formula & space group & system & expt. & theory & remark & result \\
\hline
Ag$_{3}$NbS$_{4}$ & P-43m, cubic & - & - & HSE06 & - & theoretical minimum direct band gap 2.89 eV; theoretical band gap including spin-orbit coupling 2.52 eV \\
LiSr$_{4}$AgAs$_{2}$Se$_{2}$ & Pmmn, orthorhombic & - & - & HSE06 & - & theoretical minimum direct band gap 1.52 eV; theoretical band gap including spin-orbit coupling 1.44 eV; D$_{calc}$ 4.75 g cm⁻³; decomposition energy (negative if stable) 4 meV atom⁻¹ \\
Ca4Al6S13 & I-43m & - & - & HSE06 & - & theoretical minimum direct band gap 4.44 eV \\
HgCdTeSe & I2$_{1}$2$_{1}$2$_{1}$, orthorhombic & - & - & HSE06 & - & theoretical minimum direct band gap 0.63 eV; theoretical band gap including spin-orbit coupling 0.42 eV \\
Be$_{9}$C$_{3}$N$_{2}$ & Pnnm, orthorhombic & - & - & HSE06 & - & theoretical minimum direct band gap 2.42 eV \\
SbB$_{3}$N$_{3}$Br$_{3}$ & Pmn2$_{1}$, orthorhombic & - & - & HSE06 & - & theoretical minimum direct band gap 3.32 eV; theoretical band gap including spin-orbit coupling 3.14 eV \\
NdOI & P4/nmm, tetragonal & - & - & r²SCAN+rVV10 & 4f levels left out & theoretical minimum direct band gap 4.13 eV \\
Cu3P & Pm-3m & - & Cu3P (Cu3As type): density 7.15 g/cm³ (298 K) & HSE06 & - & theoretical minimum direct band gap 1.44 eV; D$_{calc}$ 4.30 g cm⁻³; decomposition energy (negative if stable) 198 meV atom⁻¹ \\
lutetium pyrogermanate (Lu$_{2}$Ge$_{2}$O$_{7}$) & C2/m, monoclinic & NSP calculation & - & r²SCAN & - & theoretical minimum direct band gap 4.51 eV \\
RbAl$_{7}$O$_{2}$N$_{6}$ & Cmc2$_{1}$, orthorhombic & - & - & HSE06 & - & theoretical minimum direct band gap 4.82 eV \\
rock-salt YN & Fm-3m & - & smallest direct gap 1.45 eV (powder, optical absorption edge) & r²SCAN & - & theoretical minimum direct band gap 0.98 eV \\
MnO$_{3}$Cl & Cmc2$_{1}$, orthorhombic & - & - & HSE06+D3 & - & theoretical minimum direct band gap 3.19 eV; D$_{calc}$ 2.59 g cm⁻³ \\
K$_{3}$(N$_{3}$)S & Pnma, orthorhombic & - & - & HSE06 & - & theoretical minimum direct band gap 2.63 eV \\
BiAs$_{3}$O$_{6}$ & P4$_{3}$32, cubic & - & - & r²SCAN & - & theoretical minimum direct band gap 3.75 eV \\
LiMg$_{2}$InTe$_{4}$ & I-42m, tetragonal & - & - & HSE06 & - & theoretical minimum direct band gap 2.68 eV; theoretical band gap including spin-orbit coupling 2.40 eV \\
BeTe & P63mc & - & BeTe (F-43m): smallest direct gap 4.1 eV (298 K) & r²SCAN+rVV10 & - & theoretical minimum direct band gap 3.35 eV \\